Simulation summary

We ran BEEF-vdW on B3 Ga1 N1 P3 [#6] and found that its formation energy from the elements is -0.02 eV/atom.
When Al6 As5 P1 [#146] is calculated with MACE-MPA-0 (machine-learned potential), the elastic stiffness coefficient c44 is 29.35 GPa, the VRH Poisson's ratio is 0.321, the Vickers hardness predicted by an empirical model is 5.276 GPa, the polycrystalline longitudinal elastic wave velocity vl is 6.241 km s⁻¹, the speed of sound (shear waves, polycrystal) is 3.203 km s⁻¹ and the elastic-constant Debye temperature TD is 375.2 K.
We ran r²SCAN on Ag2 Ni1 O4 Pb1 [#10] (on the lattice of Na2NiPbO4) and found that its D(E) averaged from about 0.2 eV below to about 0.2 eV above EF is 0.135 states/eV per atom, its spin polarisation near the Fermi level is 78.54 % and its maximum local spin moment is 1.610 μB.
When BaSe [P63mc] is calculated with SG4, the V/N is 41.5 Å³ per atom. As measured, BaSe (Fm-3m) has a volume of 35.94 Å³/atom (diffraction).
When O9 Pb3 Ta1 Zr2 [#164] is calculated with vdW-DF, the D(E) averaged from about 0.4 eV below to about 0.4 eV above EF is 0.327 states/eV per atom.
We ran GGA-PBEsol on Cu1 Lu2 N3 [#71] and found that its D(E) averaged from about 0.2 eV below to about 0.2 eV above EF is 0.452 states/eV per atom.
When As1 Rh1 Th1 [#216] is calculated with MACE-MPA-0 (machine-learned potential), the Voigt–Reuss–Hill shear modulus is 36.95 GPa, the isotropic Young's modulus in the Voigt–Reuss–Hill (VRH) scheme is 101.7 GPa, the elastic stiffness coefficient c11 is 191.1 GPa, the elastic stiffness coefficient c12 is 109.7 GPa, the elastic stiffness coefficient c44 is 34.66 GPa and the VRH Poisson's ratio is 0.376.
When Ag2 Co3 Cu2 [#107] is calculated with EAM (force field), the V/N is 13.3 Å³ per atom.
When Ca1 Ge2 Mn2 Sc1 [#164] is calculated with DFT-LDA, the magnetic moment per atom is 1.09 μB per atom.
When Fe1 La2 Te1 [#166] (on the lattice of La2GaTe) is calculated with r²SCAN, the K0 is 37 GPa.
We ran r²SCAN on Ti2Co [I4/mcm] and found that its calculated density is 5.816 g/cm^3, its average nearest-neighbor distance is 2.515 Å, its length of lattice vector a is 5.841 Å, its lattice parameter c is 5.178 Å and its ⟨d⟩ from the Co site to its 10 NNs is 2.530 Å.
We ran DFT-LDA on Ca1 La1 Te4 Y2 [#10] and found that its D(E) averaged from about 0.2 eV below to about 0.2 eV above EF is 0.550 states/eV per atom.
When Ge3 Hf2 Pd2 Si1 [#38] is calculated with r²SCAN+rVV10, the D(E) averaged from about 0.2 eV below to about 0.2 eV above EF is 0.253 states/eV per atom.
When Fe3 Ga1 Pt4 [#47] is calculated with GGA-PBEsol, the magnetic moment per atom is 1.21 μB per atom.
When As2 Fe3 O8 [#2] (-2% biaxial strain in the (001) plane) is calculated with r²SCAN, the maximum local spin moment is 3.469 μB, the E_strained − E_unstrained is 5.559 meV/atom and the average of the two in-plane principal stresses (tension taken as positive) is -3.406 GPa.
We ran GLLB-SC on Ag1 Al1 Cd2 Se4 [#8] (-3% uniaxial strain along [100]) and found that its calculated smallest direct gap is 1.355 eV.